tetragonal Ni₉Fe₂Mn in P4/mmm, no. 123, +1.6% biaxial strain in the (001) plane, other dimensions held by PET-OMat-S (machine-learned potential) -> energy relative to the unstrained cell 6.711 meV/atom, mean in-plane stress, positive in tension 5.895 GPa
tetragonal CuIrLa₂Sb₄ in P-4m2, no. 115 by GGA-PBE -> density of states within about 0.2 eV of the Fermi level 0.633 states/eV per atom
trigonal VCo₂Si₆ in P-3m1, no. 164 by PET-OMat-S (machine-learned potential) -> elastic constant C44 102.1 GPa
monoclinic chromous iodide in P2₁, no. 4 by PBE+D3(BJ) (remark: doubtful: the gap is so narrow that the bands may be inverted) -> mean electron mass 0.85 electron masses
orthorhombic Hf₂GeSiO₈ in Cmm2, no. 35 by MACE-MPA-0 (machine-learned potential) -> volume 11 Å³ per atom
FeCr2Te4 in Fd-3m by MACE-MPA-0 (machine-learned potential) -> energy of formation -0.1 eV per atom
In2AlP2Sb in Imm2, -2% biaxial strain in the (001) plane by GGA-PBEsol -> longest distance from Al to its first shell of neighbours 2.607 Å, strain normal to the (001) plane 2.149 %
Mo3CrN4 in P-3m1, -0.8% uniaxial strain along [1-100] by MACE-MPA-0 (machine-learned potential) -> volume 10 Å³ per atom
BiAlO3 in R3m, -1.2% biaxial strain in the (0001) plane by GGA-PBEsol -> calculated smallest direct gap 2.763 eV
ZnSnN2 in R-3m by PET-OMat-S (machine-learned potential) (remark: doubtful: the cell is unstable against strain in DFT) -> elastic constant C11 318.5 GPa, elastic constant C12 106.1 GPa, elastic constant C13 65.43 GPa, elastic constant C33 296.0 GPa, elastic constant C44 -7.90 GPa
monoclinic ordered Cd₀.₂₅Zn₀.₇₅S in Pm, no. 6, -0.8% biaxial strain in the (100) plane by GGA-PBEsol -> lattice constant a 6.382 Å, lattice constant b 3.821 Å, lattice constant c 6.669 Å, density 4.460 g/cm³, mean distance to the nearest neighbour 2.334 Å, shortest distance from Zn to its first shell of neighbours 2.287 Å
cubic ordered In₀.₇₅Ga₀.₂₅Sb in P-43m, no. 215 by MACE-MPA-0+D3(BJ) (machine-learned potential) -> volume 33 Å³ per atom
tetragonal RuZrSr₂O₆ in P4/mmm, no. 123, started as P4/mmm by r2SCAN meta-GGA (remark: doubtful: it includes the strain energy of another functional's geometry) -> energy of formation -2.8 eV per atom
cubic NiTiSi in F-43m, no. 216 by MACE-MPA-0 (machine-learned potential) -> longitudinal speed of sound in a polycrystal 6.767 km/s, transverse speed of sound in a polycrystal 3.702 km/s, elastic Debye temperature 504.7 K
ZnGeN2 in P-6m2 by DFT-LDA (remark: without LO-TO splitting) -> top optical phonon 672 cm⁻¹ [measured: ZnGeN2 (Pna21): highest zone-centre phonon = 785.9 cm⁻¹ (single crystal, polarized micro-Raman)]
monoclinic Ga₂AlInSe₆ in Cm, no. 8 by DFT-LDA -> mean electron mass 0.16 electron masses